DFT results

- Li2CdTiO4 (P2/c): r2SCANh V/N 9.9 Å³ per atom
- monoclinic Bi$_{2}$Sr (C2/m, monoclinic): r2SCAN+rVV10 bulk modulus 33 GPa
- triclinic SbPS$_{4}$ (P$\bar{1}$, triclinic): DFT-HSE06 calculated E$_{gap}$ 2.75 eV
- tetragonal CaNa$_{2}$P$_{4}$O$_{12}$ (P4/nbm, tetragonal): DFT-r2SCAN calculated density 2.90 g cm⁻³, signed distance to the hull of all other phases (positive above) -5 meV atom⁻¹, atomisation energy per atom 5.30 eV atom⁻¹
- rhombohedral LiAsO$_{3}$ (R3c, rhombohedral): DFT-r2SCAN total magnetic moment per atom 0.00 μ_B/atom
- monoclinic CuBaCl$_{3}$ (P2$_{1}$/c, monoclinic): r2SCAN+rVV10 bulk modulus 31 GPa
- perovskite ZrLaO$_{2}$N: DFT-r2SCAN total magnetic moment per atom 0.00 μ_B/atom
- CdGa4As4Se (R3m), (11-23) surface: DFT-r2SCAN (remark: may be polar) surface energy σ 0.76 J/m2
- double perovskite TiZnGd$_{2}$O$_{6}$: DFT-HSE06 calculated smallest direct band-gap energy E$_{g}$,dir 4.80 eV, calculated band gap with SOC 4.79 eV; vs measured: band gap 3.8 eV (powder, diffuse reflectance)
- monoclinic Sn$_{4}$TiZr$_{3}$O$_{12}$ (Pm, monoclinic): DFT-HSE06 total magnetic moment per atom 0.00 μ_B/atom
- rhombohedral ordered ZnSe$_{0.25}$S$_{0.75}$ (R3m, rhombohedral): DFT-HSE06 calculated smallest direct band-gap energy E$_{g}$,dir 2.78 eV
- (411)-oriented tetragonal Pt$_{4}$Rh$_{4}$V surface (I4/mmm, tetragonal): DFT-r2SCAN work function φ 5.04 eV
- tetragonal AlHg$_{2}$CuS$_{4}$ (I$\bar{4}$, tetragonal): HSE06 with spin-orbit coupling E$_{inv}$ (HSE06, negative for inverted bands) 1.37 eV, HSE06 band gap including spin–orbit coupling 1.37 eV, topological gap (HSE06) 0.00 eV
- tetragonal Co$_{2}$SrAs$_{2}$ (I4/mmm, tetragonal): r2SCAN, from the optical spectrum intraband plasma frequency 3.21 eV
- monoclinic C$_{2}$Cl$_{4}$F$_{2}$ (C2/m, monoclinic): r2SCAN+D4 ΔE$_{f}$ -0.77 eV atom⁻¹
- monoclinic SnCaI$_{4}$ (C2/m, monoclinic): phonons at Γ and the response to a field (r2SCAN+rVV10) low-frequency dielectric constant used as input to AMSET 13.2, effective POP energy 17 meV
- cubic FeCu$_{5}$O$_{8}$ (F$\bar{4}$3m, cubic): r2SCAN+U bulk modulus 186 GPa
- cubic Bi$_{2}$Pd$_{3}$S$_{2}$ (I2$_{1}$3, cubic): DFT-r2SCAN elastic shear modulus 16 GPa, Young's modulus E 44 GPa
- orthorhombic ZnHf$_{2}$N (Cmcm, orthorhombic): Ziman's formula (on r2SCAN's electron-phonon coupling, with PBEsol's spin-orbit correction) r2SCAN phonon-limited temperature coefficient of resistivity α at 300 K with any correction for spin-orbit coupling 0.376 % per K
- orthorhombic ordered In$_{1.5}$Al$_{0.5}$Cl$_{3}$ (Cmc2$_{1}$, orthorhombic): r2SCAN+rVV10 calculated density 3.12 g cm⁻³, signed distance to the hull of all other phases (positive above) 42 meV atom⁻¹, atomisation energy per atom 3.28 eV atom⁻¹
- cubic SnNbTi$_{2}$ (Fm$\bar{3}$m, cubic): DFT-r2SCAN ΔE$_{f}$ -0.29 eV atom⁻¹
- tetragonal ThAsTe (P4/nmm, tetragonal): DFT-r2SCAN elastic shear modulus 37 GPa, Young's modulus E 95 GPa
- Li3Sr3Ni4N4 (Immm), (001) surface, no spin: DFT (LDA) work function φ 2.40 eV
- monoclinic ZnCu$_{2}$SiSe$_{2}$S$_{2}$ (C2, monoclinic): Boltzmann equation in r2SCAN fractional contribution of intermode tunnelling to κ$_{ph}$ at T = 300 K from the phonon Boltzmann equation in r2SCAN 1.71 %, lattice thermal conductivity anisotropy ratio κ$_{max}$/κ$_{min}$ at 300 K (BTE, r2SCAN) 1.05, lattice thermal conductivity along the least conductive direction at 300 K (BTE, r2SCAN) 5.56 W/mK, mean ratio of phonon line width to phonon frequency at 300 K (DFT-BTE, r2SCAN) 2.43 %, isotropic average of the lattice thermal conductivity at 300 K at the r2SCAN level 5.69 W/mK
- tetragonal GaScZnO$_{4}$ (P4$_{1}$22, tetragonal): r2SCAN+rVV10 ΔE$_{f}$ -2.63 eV atom⁻¹
- trigonal Ti$_{2}$MnS$_{6}$ (P$\bar{3}$m1, trigonal): DFT-r2SCAN calculated density 3.18 g cm⁻³, signed distance to the hull of all other phases (positive above) 1 meV atom⁻¹, atomisation energy per atom 4.61 eV atom⁻¹
- hexagonal Er3CuGeS7 (#173): r2SCAN+rVV10 bulk modulus 73 GPa
- BaMnAsF (P4/nmm): DFT-r2SCAN calculated density 5.44 g cm⁻³, signed distance to the hull of all other phases (positive above) -30 meV atom⁻¹, atomisation energy per atom 4.48 eV atom⁻¹
- AlMoO3 (P21/m): r2SCAN+U MFP above which phonons contribute half of κ$_{L}$ at 300 K from the Boltzmann transport equation with r²SCAN+U 114.9 nm, four-phonon contribution to the total scattering rate of heat-carrying phonons at 300 K (BTE, r2SCAN+U) 3.8 %
- tetragonal Ni$_{2}$Pr$_{3}$B$_{2}$N$_{3}$ (I4/mmm, tetragonal): DFT-r2SCAN line resistivity at 8 nm linewidth and 300 K (square cross-section, r2SCAN with any spin-orbit coupling correction) 56.0 uOhm cm, electron transport relaxation time τ$_{tr}$ at 300 K (Drude model, r2SCAN, incl. any SOC correction) 6.2 fs, Ziman resistivity ρ$_{e}$-ph at T = 77 K (r²SCAN plus SOC correction, if any) 4.31 uOhm cm, r²SCAN intraband plasma frequency with spin-orbit coupling correction, if any 3.96 eV, r2SCAN phonon-limited temperature coefficient of resistivity α at 300 K with any correction for spin-orbit coupling 0.430 % per K, electrical resistivity anisotropy ratio (max/min) 2.16
- tetragonal MnGe$_{2}$O$_{6}$ (P4$_{2}$/mnm, tetragonal): r2SCAN+U elastic shear modulus 144 GPa, Young's modulus E 363 GPa
- hexagonal Ta$_{2}$BS (P6$_{3}$/mmc, hexagonal): DFT-r2SCAN lowest intraband plasma frequency over all polarization directions 4.48 eV, maximum plasma frequency over all directions 5.67 eV, ħω_p,a 5.67 eV, b-axis plasma frequency 5.67 eV, ω$_{p}$ (E ∥ c) 4.48 eV, r.m.s. velocity on the Fermi surface 7.30 10⁵ m/s